First-principles data

LDA gives MoAl (Cmmm) (+4.5% uniaxial strain along [100]) (remark: doubtful) an average band velocity magnitude at E_F of 5.920 10⁵ m/s. PBEsol gives FeNi (R-3m) an average band velocity magnitude at E_F of 3.608 10⁵ m/s, a DOS spin polarization near E_F of -51.13 % and a highest spin moment of any atom of 2.460 μ_B. Experiment gives FeNi (alloy, Fm-3m) an ordered moment of 2.6 μB (for Fe, neutron diffuse scattering). PBEsol predicts that CoNiGeSi (P4mm) has an average band velocity magnitude at E_F of 3.326 10⁵ m/s. PBE gives Ru2CoAg (Pmmm) (remark: doubtful) an average band velocity magnitude at E_F of 2.539 10⁵ m/s.